DFT results

* Cu4CaSrS4 [P-3m1]: r2SCAN+rVV10 (remark: without LO-TO splitting) highest-frequency Γ mode without LO–TO splitting 342 cm-1
* scandium oxybromide (ScOBr) [Pmmn]: r2SCAN+rVV10 (remark: without LO-TO splitting) highest-frequency Γ mode without LO–TO splitting 583 cm-1
* Zn2SrP2 [P-3m1]: DFT (r2SCAN) (remark: without LO-TO splitting) highest-frequency Γ mode without LO–TO splitting 303 cm-1 [measured: Zn2SrP2 (P-3m1): highest zone-centre phonon = 313 cm⁻¹ (film, Raman)]
* NbSr5N5 [Pbcm]: hybrid DFT (HSE06) (remark: without LO-TO splitting) highest-frequency Γ mode without LO–TO splitting 793 cm-1
* Mo2AuS4Br [Pmm2]: r2SCAN+rVV10 (remark: without LO-TO splitting) highest-frequency Γ mode without LO–TO splitting 472 cm-1
* RbK2AuSi4 [Pmmn]: r2SCAN+rVV10 (remark: without LO-TO splitting) highest-frequency Γ mode without LO–TO splitting 470 cm-1
* Ba2TaO3N [Cmcm]: DFT (r2SCAN) (remark: without LO-TO splitting) highest-frequency Γ mode without LO–TO splitting 929 cm-1
* BiCaNa [F-43m]: r2SCAN+rVV10 (remark: without LO-TO splitting) highest-frequency Γ mode without LO–TO splitting 169 cm-1
* lithium indium sulfide (LiInS2) [Pm]: DFT (r2SCAN) (remark: without LO-TO splitting) highest-frequency Γ mode without LO–TO splitting 438 cm-1 [measured: LiInS2 (Pna21): highest zone-centre phonon = 400.4 cm⁻¹ (single crystal, polarized infrared reflectivity fit)]
* Al3AsO6 [R-3]: r2SCAN+rVV10 (remark: without LO-TO splitting) highest-frequency Γ mode without LO–TO splitting 862 cm-1
* Co2BeO4 [Fd-3m]: DFT (r2SCAN) (remark: without LO-TO splitting) highest-frequency Γ mode without LO–TO splitting 713 cm-1
* strontium hafnate (SrHfO3) [Pnma]: DFT (r2SCAN) (remark: without LO-TO splitting) highest-frequency Γ mode without LO–TO splitting 813 cm-1
* caesium cadmium chloride (CsCdCl3) [P4/mmm]: r2SCAN+rVV10 (remark: without LO-TO splitting) highest-frequency Γ mode without LO–TO splitting 303 cm-1
* Be2C [Fm-3m]: r2SCAN+rVV10 (remark: without LO-TO splitting) highest-frequency Γ mode without LO–TO splitting 713 cm-1
* BiB2AsO6 [P21]: hybrid DFT (HSE06) (remark: without LO-TO splitting) highest-frequency Γ mode without LO–TO splitting 1409 cm-1
* KN3 [C2/m]: DFT (r2SCAN) (remark: without LO-TO splitting) highest-frequency Γ mode without LO–TO splitting 2148 cm-1 [measured: KN3 (I4/mcm): highest zone-centre phonon = 2002 cm⁻¹ (infrared)]
* KRbO [P-43m]: DFT (r2SCAN) (remark: without LO-TO splitting) highest-frequency Γ mode without LO–TO splitting 299 cm-1
* gallium(III) bromide (GaBr3) [I222]: r2SCAN+D4 (remark: without LO-TO splitting) highest-frequency Γ mode without LO–TO splitting 345 cm-1
* CuKCl2 [C2/m]: r2SCAN+rVV10 (remark: without LO-TO splitting) highest-frequency Γ mode without LO–TO splitting 386 cm-1
* AgCN [R3m]: DFT (r2SCAN) (remark: without LO-TO splitting) highest-frequency Γ mode without LO–TO splitting 2218 cm-1 [measured: highest zone-centre phonon = 2164 cm⁻¹ (powder, infrared spectroscopy)]
* Cs3(OH)3·2H2O [Amm2]: r2SCAN+rVV10 (remark: without LO-TO splitting) highest-frequency Γ mode without LO–TO splitting 3752 cm-1
* Si2O3ClF [P3]: r2SCAN+rVV10 (remark: without LO-TO splitting) highest-frequency Γ mode without LO–TO splitting 1153 cm-1
* K4SeS2 [R-3m]: r2SCAN+rVV10 (remark: without LO-TO splitting) highest-frequency Γ mode without LO–TO splitting 239 cm-1
* Na2C2O4 [P-1]: hybrid DFT (HSE06) (remark: without LO-TO splitting) highest-frequency Γ mode without LO–TO splitting 1689 cm-1 [measured: Na2C2O4 (P21/c): highest zone-centre phonon = 1643 cm⁻¹ (Raman microprobe)]